Calculated properties

formula & symmetry & theory & theoretical smallest direct gap [eV] & lab value \\
\hline
rhombohedral GaS & R$\bar{3}$m, No. 166 & HSE06+D3(BJ) & 2.634 & GaS (3-layer polytype, R-3m): band gap 2.55 eV (film, room-temperature photoluminescence) \\